First-principles data

## hexagonal MnCoGe, -3% uniaxial strain along [11-20]
DFT-PBEsol results
volume: 11.6 A^3/atom

## GeSi8C (space group R3m), +0.5% biaxial strain in the (10-10) plane
HSE12s results
volume: 18.4 A^3/atom

## Sc2CrAuC (space group P4/mmm), at 4 GPa
PET-OMat-S (machine-learned potential) results
volume: 15.5 A^3/atom

## YRuRh2C (space group P4/mmm)
MS1 results
volume: 14.2 A^3/atom

## YNi (space group P2_1/m)
DFT-PBEsol results
volume: 19.3 A^3/atom
expt.: YNi (Pnma): volume 20.34 Å³/atom (diffraction)

## CdBe2S2Se (space group Imm2)
vdW-DF3-opt2 results
volume: 18.2 A^3/atom

## L10 ZnPt
r2SCAN+SOC results
volume: 14.1 A^3/atom
expt.: volume 14.40 Å³/atom (diffraction)

## ordered Sr3Mg1.5Zn0.5Cu (space group Cmmm)
hybrid DFT (HSE06) results
volume: 32.7 A^3/atom